When ZrMoS$_{2}$Te$_{2}$ in P$\bar{6}$m2, hexagonal is calculated with rVV10, the bulk modulus is 43 GPa.

When Cd$_{2}$Zn$_{4}$SeS$_{5}$ in P1, triclinic (+3% uniaxial strain along [001]) is calculated with r2SCAN, the static dielectric constant is 9.

When WRu$_{3}$N$_{4}$ in P3m1, trigonal (on the lattice of WMo3N4) is calculated with HISS+SOC, the calculated band gap is 0.0 eV.

We ran PBEsol on InAl$_{3}$As$_{4}$ in Amm2, orthorhombic (remark: without LO-TO splitting) and found that its highest zone-center phonon frequency is 362 cm⁻¹.

We ran PBEsol on B20 PtAl in P213 (+2.4% uniaxial strain along [111]) (remark: without LO-TO splitting) and found that its highest zone-center phonon frequency is 343 cm⁻¹.

We ran r2SCAN on Cd2Sn2AsSb3 in C2 (remark: without LO-TO splitting) and found that its highest zone-center phonon frequency is 207 cm⁻¹.

We ran PBEsol on Mg$_{3}$Zn$_{5}$O$_{8}$ in P3m1, trigonal and found that its volume is 12 Å³ per atom.

We ran LDA on KAuS in Cmcm and found that its calculated band gap is 2.0 eV.

We ran r2SCAN+D3(BJ) on AsSeBr in P6$_{3}$mc, hexagonal (remark: without LO-TO splitting) and found that its highest zone-center phonon frequency is 272 cm⁻¹.

When V2In in I4/mmm is calculated with vdW-DF3-opt1, the lowest optical phonon at the zone centre (negative if imaginary) is 160.4 cm⁻¹.

When Y$_{4}$Au$_{3}$Li in P4/mmm, tetragonal is calculated with r2SCAN, the volume is 24 Å³ per atom.

We ran PBEsol on NiB in Cmcm (+6.75% shear strain between [100] and [010]) and found that its lowest optical phonon at the zone centre (negative if imaginary) is 210.1 cm⁻¹.

When LuTaSe$_{4}$ in P2/c, monoclinic is calculated with r2SCAN, the volume is 24 Å³ per atom.

We ran WC on Au$_{6}$TeSe$_{6}$ in R$\bar{3}$m, rhombohedral (remark: doubtful: it includes the strain energy of another functional's geometry) and found that its formation energy is 0.1 eV per atom.

When Na$_{2}$LiRhH$_{6}$ in P$\bar{3}$m1, trigonal (+1.6% biaxial strain in the (0001) plane, other dimensions held) is calculated with HSE06, the calculated band gap is 4.1 eV.

When Mg$_{4}$TeSe$_{3}$ in Pm$\bar{3}$m, cubic (+1% biaxial strain in the (111) plane) is calculated with r2SCAN, the volume is 22 Å³ per atom.

When potassium lanthanum sulfide in R$\bar{3}$m, rhombohedral (+3% uniaxial strain along [1-100], other dimensions held) is calculated with r2SCAN, the static dielectric constant is 13.

We ran rMS-RPBEl on Hf$_{2}$InAlC in P4/mmm, tetragonal and found that its volume is 17 Å³ per atom.

When CaMg$_{2}$Ag$_{2}$ in I4/mmm, tetragonal (-1% biaxial strain in the (100) plane) is calculated with PBEsol, the lowest optical phonon at the zone centre (negative if imaginary) is 82.21 cm⁻¹.

We ran PBEsol on Sr$_{2}$CaSnSe$_{4}$ in P2/m, monoclinic and found that its static dielectric constant is 20.

Experiment gives KScS2 (R-3m) a volume of 22.76 Å³/atom (292 K, diffraction). We ran HSE06 on KScS$_{2}$ in P$\bar{3}$m1, trigonal and found that its volume is 23 Å³ per atom.

When IrPd$_{3}$Cu$_{4}$ in P4/mmm, tetragonal is calculated with r2SCAN+SOC, the density of states within about 0.2 eV of the Fermi level is 0.870 states/eV per atom.

When MgTiPtIr in F$\bar{4}$3m, cubic is calculated with PET-OMat-S (machine-learned potential) (remark: without LO-TO splitting), the highest zone-center phonon frequency is 316 cm⁻¹.

When PdNiIn3 in P3m1 is calculated with PET-OMat-S (machine-learned potential), the bulk modulus is 89 GPa.

We ran MACE-MPA-0 (machine-learned potential) on TaPt$_{5}$ in C2/m, monoclinic (-3% biaxial strain in the (001) plane) (remark: without LO-TO splitting) and found that its highest zone-center phonon frequency is 175 cm⁻¹.

We ran PBEsol on CsZn4Bi3 in P4/mmm, tetragonal and found that its calculated band gap is 0.0 eV.

We ran PBEsol on Fr2Na3I5 in C2/m and found that its hole mass (harmonic mean over directions) is 0.955 m_e.

When Al$_{2}$Si$_{2}$TeS in P2/m, monoclinic is calculated with rVV10, the formation energy is -0.5 eV per atom.

We ran PBEsol on Rb$_{3}$K$_{3}$OTe$_{2}$ in Fmm2, orthorhombic and found that its longitudinal speed of sound in a polycrystal is 2.714 km/s, its transverse speed of sound in a polycrystal is 1.606 km/s and its elastic Debye temperature is 162.4 K.

Measurements on Mo2GaC (MAX phase) find a band gap of 0 eV (a metal, no gap). When Mo$_{2}$GaC in R3m, rhombohedral is calculated with HSE03, the calculated band gap is 0.0 eV.

When MgLi$_{2}$SnTe$_{4}$ in I$\bar{4}$, tetragonal (at 2 GPa) is calculated with WC, the volume is 31 Å³ per atom.

When In$_{2}$GaP$_{2}$As in I$\bar{4}$m2, tetragonal (+3% biaxial strain in the (001) plane) is calculated with r2SCAN, the strain normal to the (001) plane is -3.097 %.